Benchmark for Bi2Hg3S2Cl8 (C2/m)

Volume
- calculated, LDA: 24.02 Å³/atom
- calculated, r²SCAN-L: 27.38 Å³/atom
- calculated, optB86b-vdW: 26.78 Å³/atom
- calculated, PBE+D3(BJ): 26.77 Å³/atom
- calculated, SCAN: 27 Å³/atom
- calculated, PBEsol: 26.41 Å³/atom
- calculated, AM05: 27.4 Å³/atom
- calculated, PBE: 28.57 Å³/atom
- calculated, PBE+D3: 26.79 Å³/atom
- calculated, PBE0: 27.92 Å³/atom
- calculated, rev-vdW-DF2: 26.95 Å³/atom
- calculated, r2SCAN: 27.36 Å³/atom
- calculated, revPBE: 31.1 Å³/atom
- calculated, HSE06: 27.92 Å³/atom
- measured: 26.40 Å³/atom (293 K, diffraction)

Band gap
- calculated, QSGW, on the r²SCAN+rVV10 structure: 5.33 eV
- calculated, PBEsol: 2.91 eV
- calculated, GLLB-SC, on the r²SCAN+rVV10 structure: 4.83 eV
- calculated, SCAN: 3.24 eV
- calculated, PBE0: 4.63 eV
- calculated, r²SCAN+rVV10, corrected for spin-orbit coupling: 2.78 eV
- calculated, PBE0@PBE: 4.73 eV
- calculated, HSE06: 3.92 eV
- calculated, r²SCANh, on the r²SCAN+rVV10 structure: 4.03 eV
- calculated, LDA: 2.74 eV
- calculated, mTASK, on the r²SCAN+rVV10 structure: 4.25 eV
- calculated, G0W0 from r²SCAN, on the r²SCAN+rVV10 structure: 4.61 eV
- calculated, r²SCAN+D3: 3.39 eV
- calculated, PBE: 2.77 eV
- measured: 3.26 eV (optical measurement)